Computed values

1. Ti2S in P6_3/mmc: r²SCAN-L formation energy per atom -1.05 eV per atom
2. Sc3AsSeS in Imm2: DFT (r2SCAN) atomic volume 19.5 Å3/atom
3. C2H7N3Se2 in P-1: rVV10 Voigt–Reuss–Hill shear modulus 10.70 GPa, E_VRH 27.75 GPa, Poisson's ratio from the Hill-averaged bulk and shear moduli 0.297
4. aluminum antimonide (AlSb) in R-3m, at a pressure of 4 GPa: LDA+SOC average DOS within approximately ±0.2 eV of the Fermi level 0.506 states/eV per atom, mean magnitude of the group velocity on the Fermi surface 13.80 10⁵ m/s
5. BaAt2 in P-3m1: rev-vdW-DF2 calculated direct gap E_g,dir 2.840 eV
6. gallium niobate (GaNbO4) in P1, P1 ordered phase, 65% dissimilar pairs: MACE-MPA-0 (machine-learned potential) Voigt–Reuss–Hill shear modulus 45.73 GPa, E_VRH 123.1 GPa, Γ-point frequency of the computational cell's topmost phonon branch 911.9 cm⁻¹, total energy with respect to the C2/m-ordered phase 54.61 meV per atom, Poisson's ratio from the Hill-averaged bulk and shear moduli 0.346, longitudinal wave speed c_L in a polycrystal 6.404 km/s
7. In3GaSb4 in I-42m, +1% uniaxial strain along [110]: DFT-PBEsol atomic volume 33.2 Å3/atom
8. ordered ZrAl1.5Ga0.5 in Fmmm: DFT (r2SCAN) average DOS within approximately ±0.4 eV of the Fermi level 0.392 states/eV per atom
9. C6H8N2O3 in C2/c, at 6 GPa: r²SCAN+rVV10 atomic volume 7.1 Å3/atom [measured: C6H8N2O3 (C2/c) at ambient pressure: volume 9.15 Å³/atom (120 K, diffraction)]
10. Ga3BP4 in Amm2: hybrid DFT (HSE06) atomic volume 18.0 Å3/atom
11. americium oxybromide (AmOBr) in P4/nmm: rev-vdW-DF2 largest on-site spin moment 6.010 μ_B
12. antiperovskite Ca3SnO in Pm-3m: SevenNet-l3i5 (machine-learned potential) formation energy per atom -1.63 eV per atom
13. massicot (lead(II) oxide), (100) plane strained biaxially by +2.4%: rev-vdW-DF2 calculated direct gap E_g,dir 2.213 eV [measured: unstrained PbO (P4/nmm): smallest direct gap 2.84 eV (300 K, optical absorption)]
14. MgZn2O3 in I-4m2, -1% biaxial strain in the (110) plane: GW (G₀W₀@PBEsol) calculated bandgap energy 2.99 eV [measured: MgZn2O3 (alloy, P63mc): band gap 3.99 eV (film, optical transmission)]
15. In3GaAs4 in I4/mmm, -0.8% biaxial strain in the (001) plane: DFT (r2SCAN) calculated bandgap energy 0.00 eV [measured: unstrained In3GaAs4 (alloy, F-43m): band gap 0.57 eV (13 K, photoluminescence)]
16. CdCu2SiO2Te2 in C2: DFT-PBEsol calculated bandgap energy 0.47 eV
17. CoPd2Sb8 in P-1: SevenNet-0 (machine-learned potential) (remark: doubtful: it relaxed to a cell whose proportions differ from the given one's by over 8%) K_0 70 GPa
18. ZnRu2Nb in Fm-3m: r²SCAN-L atomic volume 14.7 Å3/atom
19. Ba2SrAlO in P4/mmm, on the lattice of Ba2SrInO: MACE-MPA-0 (machine-learned potential) elastic stiffness constant C44 27.65 GPa, Poisson's ratio from the Hill-averaged bulk and shear moduli 0.214, longitudinal wave speed c_L in a polycrystal 3.834 km/s, transverse wave speed c_T in a polycrystalline solid 2.313 km/s, θ_D^el 239.1 K
20. NbSn4S6Se4 in P3m1, +2.4% shear strain between [11-20] and [1-100]: r²SCAN+D3(BJ) mean nearest-neighbour distance 2.582 angstrom, shortest center-to-vertex distance in the Nb coordination polyhedron 2.517 angstrom, d_max from Nb to its first coordination shell 2.672 angstrom
21. ordered Sn0.6Si0.4 in R3m, +1.6% [11-20] uniaxial strain, lateral dimensions fixed: N12 strain energy E_s 2.089 meV per atom, σ (uniaxial, tension positive) 1.601 GPa
22. Co3WSi5 in I-4m2: PET-MAD-S 1.6 (machine-learned potential) atomic volume 13.2 Å3/atom
23. LiGe2P3 in Cc: DFT-PBEsol directional harmonic mean hole mass ⟨1/m_h*⟩⁻¹ 0.246 m_e
24. MgSnPAs in I212121: r²SCANh calculated direct gap E_g,dir 1.845 eV
25. Zn3SeTe2 in C222: LDA (VWN) (remark: doubtful: the gap is so narrow that the bands may be crossed or inverted) calculated direct gap E_g,dir 0.153 eV
26. V5S8 in C2/m, +1.5% biaxial strain in the (100) plane, other dimensions held: DFT (r2SCAN) largest on-site spin moment 1.982 μ_B, strain energy E_s 4.340 meV per atom, mean in-plane stress (negative in compression) 2.681 GPa [measured: unstrained V5S8 (C2/m): ordered moment 1.5 μB (for V, neutron diffraction)]
27. C14H4Te12 in P-1: HSE06+D3(BJ) calculated bandgap energy 0.90 eV
28. Mo3Cr4 in C2/m, (001) plane strained biaxially by +2.25%: PET-OMat-S (machine-learned potential) atomic volume 13.9 Å3/atom
29. Au3CuLa2Sb4 in P-4m2: PET-MAD-S 1.6 (machine-learned potential) lowest optical-branch frequency at the BZ center (negative for an imaginary mode) -33.32 cm⁻¹
30. Pd6PbSb in Cm: DFT-PBEsol atomic volume 16.2 Å3/atom
31. Zn3STe2 in P1: PET-OMat-S (machine-learned potential) Voigt–Reuss–Hill shear modulus 26.38 GPa, E_VRH 67.63 GPa, Γ-point frequency of the computational cell's topmost phonon branch 279.6 cm⁻¹, total energy with respect to the C222-ordered phase -5.497 meV per atom, Poisson's ratio from the Hill-averaged bulk and shear moduli 0.282, longitudinal wave speed c_L in a polycrystal 3.919 km/s
32. Sc2InGaN4 in Amm2: DFT-PBEsol calculated bandgap energy 1.49 eV